DFT results

orthorhombic LiMg2Fe3O4(BO3)2 in Pbam, #55 by r²SCAN+U -> shear modulus 69 GPa, Young's modulus 181 GPa
orthorhombic Ti4MnGaAl2 in Pmmm, #47 by DFT-r2SCAN -> largest atomic moment 3.65 μB, magnetisation 0.02 T, size of the spin polarisation at Fermi level 25 %, lead of parallel spins over the best other order 68 meV per magnetic atom
orthorhombic Fe2SiO3Se in Pbam, #55 by r²SCAN+rVV10 -> volume 15.8 Å³/atom
orthorhombic CsKP2 in P212121, #19 by DFT-HSE06 -> computed least direct gap 1.68 eV, computed band gap with spin-orbit coupling 1.45 eV
cubic Ti3CoB in Pm-3m, #221, double counting: fixed, bands: r2scan, kelvin: 600 by r²SCAN+DMFT at 600 K with a fixed double counting -> magnetic ions' share of the states at the poorer edge of the gap by DMFT, taken as 0 if there is no gap or a wide band sets it 0.00 %
cubic MgZrCu4(110) in F-43m, #216 by DFT-r2SCAN -> work function 4.28 eV
tetragonal LaFe2Ge2 in I4/mmm, #139 by DFT-r2SCAN -> density 7.17 g/cm³, cohesive energy 4.64 eV/atom, states at Fermi level 0.552 per eV per atom
orthorhombic Zn3TiO5 in Pca21, #29 by DFT-r2SCAN -> net moment 0.00 μB/atom
trigonal Mg2SnPBr3 in P-3m1, #164 by r²SCAN+rVV10 -> volume 24.8 Å³/atom
tetragonal Sr2HI2 in P-4m2, #115 by rev-vdW-DF2 -> computed band gap 0.20 eV
rhombohedral KNbSe2 in R3m, #160 by r²SCAN+rVV10 -> density 5.34 g/cm³, energy above competing phases 8 meV/atom, cohesive energy 4.47 eV/atom
triclinic BaMnTaO5 in P-1, #2 by r²SCAN+U -> density 6.96 g/cm³, energy above competing phases 37 meV/atom
orthorhombic magnesium thioaluminate in Pna21, #33 by r²SCANh -> computed least direct gap 4.67 eV, density 2.24 g/cm³, energy above competing phases 11 meV/atom; vs measured: MgAl2S4 (Pnma): band gap 4.33 eV (single crystal, 13 K, optical absorption)
monoclinic CrFe2P3(111) in P21/c, #14 by DFT-r2SCAN -> surface energy 1.72 J/m2
BiSnCl5 in P21/c by r²SCAN+rVV10 -> energy of formation -1.22 eV/atom
monoclinic LuGaO in Pc, #7 by DFT-r2SCAN -> energy of formation -2.29 eV/atom